As measured, NaYbS2 (R-3m) has a volume of 22.07 Å³/atom (diffraction). Within r2SCAN meta-GGA, NaYbS2 [R-3m] is found to have a mean atomic volume of 21.6 A^3/atom.
BaSr2Ti3O9 [Cmmm] was studied in DFT (PBEsol), where its mean atomic volume equals 12.1 A^3/atom.
In the lab, Sc2O3 (Ia-3) shows a volume of 11.89 Å³/atom (296 K, diffraction). Sc2O3 [P-3m1] was studied in PET-OMat-S+D3(BJ) (machine-learned potential), where its mean atomic volume equals 11.0 A^3/atom.
SnSeS [P1] (-0.5% biaxial strain parallel to (001)) was studied in PBE+D3(BJ), where its mean atomic volume equals 24.0 A^3/atom.
Within DFT (PBE), ordered Ga0.5Al1.5BN3 [P3m1] is found to have a mean atomic volume of 9.3 A^3/atom.
When Ir (Fm-3m) is measured, the volume is 14.15 Å³/atom (diffraction). fcc Ir was studied in r2SCAN+rVV10, where its mean atomic volume equals 14.2 A^3/atom.
When GaP (F-43m) is measured, the volume is 20.24 Å³/atom (diffraction). zinc-blende GaP [F-43m] was studied in vdW-DF2, where its mean atomic volume equals 22.7 A^3/atom.
TiSnSe4 [Imma] was studied in MACE-MPA-0 (machine-learned potential), where its mean atomic volume equals 26.0 A^3/atom.
Within MACE-MPA-0 (machine-learned potential), AuAg2In [Fm-3m] (under 3 GPa) is found to have a mean atomic volume of 18.4 A^3/atom.
Within DFT (PBEsol), CoZnO2 [P3m1] (AFM, alternating (0001) planes) is found to have a mean atomic volume of 11.5 A^3/atom.
Zr2CN [R-3m] was studied in DFT (PBE), where its mean atomic volume equals 12.6 A^3/atom.
Within PET-OMAD-S (machine-learned potential), YInGa2O6 [Cm] ([100] axis strained uniaxially by -2.4%) is found to have a mean atomic volume of 12.1 A^3/atom.